Calculations on TiCo2Al2 (space group I4mm) (-2% uniaxial strain along [100]) with DFT (PBEsol) yield a c of 16.05 Å, a D_calc of 5.900 g/cc, a mean NN distance of 2.458 Å, a shortest Ti–neighbor distance in the first coordination shell of 2.504 Å, a distance from titanium to the furthest atom in its first coordination sphere of 3.044 Å and an average lateral strain of 0.702 %.

Calculations on hexagonal LiAuTe (space group P63/mmc) with DFT (PBEsol) (remark: doubtful) yield a c of 7.391 Å.

With r2SCAN meta-GGA, we obtain for trigonal CdZnS2 (space group P3m1) (-2.4% biaxial strain in the (10-10) plane) a c of 25.68 Å, a D_calc of 4.590 g/cc, a mean NN distance of 2.380 Å, a shortest Cd–neighbor distance in the first coordination shell of 2.478 Å, a distance from cadmium to the furthest atom in its first coordination sphere of 2.507 Å and a (10-10) out-of-plane strain of 2.542 %.

Calculations on rhombohedral SnSi4Ge5 (space group R3m) (-1% biaxial strain in the (10-10) plane) with DFT (PBEsol) yield a c of 48.60 Å, a D_calc of 4.433 g/cc, a mean NN distance of 2.399 Å, a shortest Sn–neighbor distance in the first coordination shell of 2.532 Å, a distance from tin to the furthest atom in its first coordination sphere of 2.614 Å and a (10-10) out-of-plane strain of 0.633 %.

Calculations on rhombohedral ScBi2SbTe6 (space group R3m) (-1.2% biaxial strain in the (0001) plane) with PBE+D3(BJ) yield a c of 61.29 Å, a D_calc of 7.126 g/cc, a mean NN distance of 2.999 Å, a shortest Sb–neighbor distance in the first coordination shell of 2.972 Å, a distance from antimony to the furthest atom in its first coordination sphere of 3.168 Å and a (0001) out-of-plane strain of 1.127 %.

With PBE+D3(BJ), we obtain for In2AlTe2S2 (space group P3m1) (at 4.5 GPa) (remark: doubtful) a c of 12.21 Å.

With DFT (PBEsol), we obtain for tetragonal SnGeSeTe (space group P4mm) (-1.5% uniaxial strain along [100]) a c of 6.151 Å, a D_calc of 6.165 g/cc, a mean NN distance of 2.767 Å, a shortest Te–neighbor distance in the first coordination shell of 2.973 Å, a distance from tellurium to the furthest atom in its first coordination sphere of 3.128 Å and an average lateral strain of 0.463 %.

With DFT-LDA, we obtain for tetragonal HfZrC2 (space group P4/mmm) (-1.5% uniaxial strain along [100]) a c of 4.622 Å, a D_calc of 10.02 g/cc, a mean NN distance of 2.295 Å, a shortest Hf–neighbor distance in the first coordination shell of 2.295 Å, a distance from hafnium to the furthest atom in its first coordination sphere of 2.311 Å and an average lateral strain of 0.330 %.

Experiment gives unstrained Au5Sn (ζ', R32) a density of 16300 kg/m³. Experiment gives unstrained Au5Sn (R32) a = 5.092, c = 14.333 Å (diffraction). Calculations on Au5Sn (space group R32) (-0.8% biaxial strain in the (10-10) plane) with r2SCAN meta-GGA yield a c of 14.32 Å, a D_calc of 16.64 g/cc, a mean NN distance of 2.916 Å, a shortest Au–neighbor distance in the first coordination shell of 2.909 Å, a distance from gold to the furthest atom in its first coordination sphere of 3.037 Å and a (10-10) out-of-plane strain of 1.236 %.

With DFT (PBEsol), we obtain for tetragonal LuMnHg2 (space group P4/mmm) (-1% biaxial strain in the (100) plane) a c of 6.746 Å, a D_calc of 13.15 g/cc, a mean NN distance of 2.911 Å, a shortest Mn–neighbor distance in the first coordination shell of 2.860 Å, a distance from manganese to the furthest atom in its first coordination sphere of 2.860 Å and a (100) out-of-plane strain of 1.352 %.

With DFT-LDA, we obtain for SrCaZrTiO6 (space group I-4) (+2% uniaxial strain along [100]) a c of 7.956 Å, a D_calc of 4.979 g/cc, a mean NN distance of 2.057 Å, a shortest Ti–neighbor distance in the first coordination shell of 1.930 Å, a distance from titanium to the furthest atom in its first coordination sphere of 1.955 Å and an average lateral strain of -0.496 %.

Calculations on AlBNP (space group P3m1) with r2SCAN+rVV10 (remark: doubtful: two programs disagree under rev-vdW-DF2) yield a c of 9.202 Å.